First-principles data

Measurements on B6P (R-3m) find a band gap of 3.3 eV (300 K, indirect).
Task: estimate the G0W0@r2SCAN result for rhombohedral B6P in R-3m (r²SCAN-relaxed geometry).
Answer: theoretical band gap 3.4 eV

Experiment gives H2Ti (Fm-3m) a formation enthalpy of -144 kJ/mol (cubic, 298 K).
Task: estimate the PBE result for delta-H2Ti.
Answer: energy of formation -0.5 eV/atom

In the lab, Cu2O5S2Sc2Sr3 (I4/mmm) shows a = 4.07, c = 26.02 Å (powder X-ray diffraction).
Task: estimate the PBE result for tetragonal Cu2O5S2Sc2Sr3 in I4/mmm.
Answer: lattice constant a 4.090 Å and lattice constant c 26.184 Å

Q: What does B3LYP give for monoclinic InKS2 in C2/c?
A: The theoretical least direct gap is 3.28 eV.

Q: What does HSE06+D3 give for Pd2ZrIn in Fm-3m?
A: The volume is 17 Å³/atom.

When ClCs (Pm-3m) is measured, the volume is 34.84 Å³/atom (diffraction).
Task: estimate the r2SCANh result for alpha-ClCs in Pm-3m.
Answer: volume 35 Å³/atom

Q: What does LDA give for monoclinic Cu6Sn5?
A: The elastic constant C33 is 163 GPa, the elastic constant C44 is 40.1 GPa and the elastic constant C66 is 47.4 GPa.

When ClK (Fm-3m) is measured, the refractive index is 1.49 (at 1064 nm).
Task: estimate the HSE06 result for ClK (remark: of the electrons alone, at long wavelengths).
Answer: refractive index 1.48 and birefringence 0.000

Q: What does r2SCAN+D4 give for niter (KNO3)?
A: The theoretical band gap is 3.5 eV.

Task: estimate the HSE06 result for monoclinic Hg3Se4Tl2 in C2/c.
Answer: lattice constant a 12.485 Å, lattice constant b 6.928 Å, lattice constant c 13.964 Å and cell angle β 113.14 degrees

Measurements on HLi (Fm-3m) find a zone-centre LO phonon of 1114 cm⁻¹.
Task: estimate the r2SCAN result for B1 HLi.
Answer: highest phonon at Γ with LO-TO splitting 1130 cm⁻¹ and LO phonon at Γ 1130 cm⁻¹

Task: estimate the BEEF-vdW result for MnGeAs2 in I-42d.
Answer: theoretical band gap 0.7 eV

Experimentally, C2La (I4/mmm) has a formation enthalpy of -17 kcal/mol (298 K).
Q: What does HSE06 give for tetragonal C2La in I4/mmm?
A: The energy of formation is -0.2 eV/atom.

In the lab, C2Ca (P-1) shows a volume of 16.32 Å³/atom (diffraction).
Task: estimate the AM05 result for tetragonal C2Ca in I4/mmm.
Answer: volume 16 Å³/atom

In experiments on CoF3K (Pm-3m), the shear modulus is 36.84 GPa (perovskite, 298 K, Hill average of measured single-crystal constants, ultrasonic pulse) and the Poisson's ratio is 0.297 (perovskite, 298 K, Hill average of measured single-crystal constants, ultrasonic pulse).
Task: estimate the r2SCAN+U result for cubic perovskite CoF3K.
Answer: isotropic shear modulus 39.5 GPa, isotropic Young's modulus 102 GPa, isotropic Poisson's ratio 0.293, elastic constant C11 150 GPa, elastic constant C12 48.3 GPa and elastic constant C13 48.3 GPa

Measurements on B4O7Pb (Pmn21) find a = 10.86, b = 4.463, c = 4.251 Å (293 K, diffraction, on the paper's own axes).
Q: What does rVV10 give for orthorhombic B4O7Pb in Pmn21?
A: The lattice constant a is 10.945 Å, the lattice constant b is 4.504 Å and the lattice constant c is 4.297 Å.

Q: What does PBE+D3 give for monoclinic Al2Mo3O12 in P21/c (remark: D3 may have made this false)?
A: The volume is 15 Å³/atom.

In the lab, LiNO3 (R-3c) shows a formation enthalpy of -115.47 kcal/mol, or -1.0015 eV/atom (298 K).
Task: estimate the B3LYP result for rhombohedral LiNO3 in R-3c.
Answer: energy of formation -0.9 eV/atom

Task: estimate the HSE06 result for monoclinic AlI3 in P21/c.
Answer: theoretical band gap 4.4 eV

Experimentally, BaFe12O19 (P63/mmc) has a = 5.892, c = 23.198 Å (298 K, XRD).
Task: estimate the PBE result for hexagonal BaFe12O19 in P63/mmc.
Answer: lattice constant a 5.874 Å and lattice constant c 23.253 Å

Q: What does rVV10 give for hexagonal C2GeTi3 in P63/mmc (remark: the same as without the splitting, since it is a metal in rVV10)?
A: The highest phonon at Γ with LO-TO splitting is 643 cm⁻¹.

Task: estimate the PBE0 result for hexagonal BFe2O12P3 in P63/m.
Answer: energy of formation -2.2 eV/atom

In the lab, BiSbTeSe2 (alloy, R-3m) shows an electronic permittivity of 35 (in the basal plane, infrared reflectance and interference fringes).
Q: What does LDA give for BiSbTeSe2 in R3m?
A: The electronic permittivity is 37.0.

Task: estimate the B3LYP result for pyrite-type NiSe2 in Pa-3.
Answer: spin moment of Ni 1.43 μB